Calculated properties

lead titanium oxide (PbTi2O6) [C2/m]
functional: r2SCANh
remark: without LO-TO splitting
maximum zone-center phonon frequency (no LO-TO splitting): 747 cm-1

rhombohedral NdAl3(BO3)4
functional: r2SCANh
remark: without LO-TO splitting
maximum zone-center phonon frequency (no LO-TO splitting): 1384 cm-1
lab value: highest zone-centre phonon 1367 cm⁻¹ (powder, IR absorption in KBr)

Ba(IO3)2 [C2/c]
functional: r2SCANh
remark: without LO-TO splitting
maximum zone-center phonon frequency (no LO-TO splitting): 827 cm-1

strontium tin oxide (Sr2SnO4) [P42/ncm]
functional: HSE06 hybrid DFT
remark: without LO-TO splitting
maximum zone-center phonon frequency (no LO-TO splitting): 761 cm-1